MgV5O12 (C2), +1% uniaxial deformation along [100]; HSE12s; theoretical band gap: 1.73 eV
brannerite-type zinc metavanadate; B3LYP; theoretical band gap: 3.84 eV; vs measured: band gap 2.09 eV (powder, diffuse reflectance)
NbMo2Pt2Si6 (Cm); DFT-PBEsol; theoretical band gap: 0.00 eV
ordered In0.4Al0.6As0.8Sb0.2 (I-4m2); mTASK; theoretical band gap: 2.07 eV
MgPt5P (P4/mmm); MS-B86bl; theoretical band gap: 0.00 eV
defect chalcopyrite mercury selenogallate, +2% uniaxial deformation along [001]; HSE06@PBE; theoretical band gap: 1.76 eV; vs measured: unstrained HgGa2Se4 (I-4): band gap 1.95 eV (300 K, unpolarized, optical absorption)
ordered Mg0.4Hg0.2Zn0.4Te (I-4m2); GW (G0W0@r2SCAN); theoretical band gap: 2.15 eV
GaAl2Bi3 (P3m1); r2SCAN0; theoretical band gap: 0.55 eV
Co2NiCuAl4 (Pmm2); OFR2; theoretical band gap: 0.00 eV
Ta4ReWMnV (Pmm2); hybrid DFT (HSE06); theoretical band gap: 0.00 eV
Sr2As2O2Se3 (C2/m), keeping the Sr2Sb2O2Se3 lattice; B1WC; theoretical band gap: 1.40 eV
ordered Sr2Mg0.5Zn0.5Sb2 (Cm); r2SCANh; theoretical band gap: 1.38 eV